Simulation summary

formula	symmetry	system	experimental value	method	calculated bandgap [eV]
PbSe2	I4/mcm	(100) surface, 9.6 Å film	-	WC	0.00
KZrO3	C2/m	-	-	TASK	4.32
Au₂CuNi₃Sn₆	No. 162	(11-20) surface plane, d_slab = 10.6 Å	-	DFT-HSE06	0.00
Co₅CuNi	No. 160	-	-	DFT-PBEsol	0.00
As₂SSe₂	No. 12	-	As2SSe2 (amorphous): optical gap = 1.62 eV (298 K, glass; edge at 15% transmission, 0.178 cm thick (absorption about 8 cm-1), optical transmission)	PBE0	1.46
F₂O₂U	-	free-standing 2D crystal	-	DFT-HSE06	5.20
SrAgTeF	P4/nmm	-	-	DFT (LDA)	1.10
Ag₂Au₂Sn	No. 8	-	-	HISS	0.00
AlRu₃Ta₄	No. 123	(110) surface plane, d_slab = 8.5 Å	-	HSEsol	0.00
K2RuBr6	C2/m	(001) surface, 11.8 Å film	-	DFT-HSE06	1.62
γ-NOTa	-	(001) surface plane, d_slab = 12.8 Å	bulk NOTa (C2/m): band gap = 2.03 eV (powder, optical)	DFT-PBEsol	1.63
Mo₄Nb₄W₃	-	slab cut parallel to the (110) plane, approximately 9 Å thick, indexed in the ordered unit cell, with Ta on the outermost W sites	-	DFT (LDA)	0.00
Pb₄S₄SeSn	No. 8	(010) surface plane, d_slab = 4.2 Å	-	DFT-HSE06	2.17
F₃GeK	-	slab cut parallel to the (100) plane, approximately 14 Å thick, indexed in the ordered unit cell, with Na on the outermost K sites	-	HISS	4.82
AsSe₂	No. 5	free-standing 2D crystal, number of layers: 1	-	DFT (LDA)	1.67
Al₂Ni₄ScTi	No. 38	-	-	DFT-HSE06	0.00